{"compound": "rhombohedral Mg₂SSe", "space_group": "R3m", "method": "PBE", "volume [Å³ per atom]": 25}
{"compound": "HfO2", "space_group": "C2/m", "method": "PET-OMat-S (machine-learned potential)", "volume [Å³ per atom]": 15, "measured": "HfO2 (P21/c): volume = 11.53 Å³/atom (diffraction)"}
{"compound": "cubic SnSi₃C₄", "space_group": "P4̄3m", "system": "[111] axis strained uniaxially by -0.5%", "method": "LDA", "volume [Å³ per atom]": 11}
{"compound": "trigonal NaTi₂O₃", "space_group": "P3̄m1", "system": "[112̄0] axis strained uniaxially by -2.4%", "method": "MACE-MPA-0 (machine-learned potential)", "volume [Å³ per atom]": 10}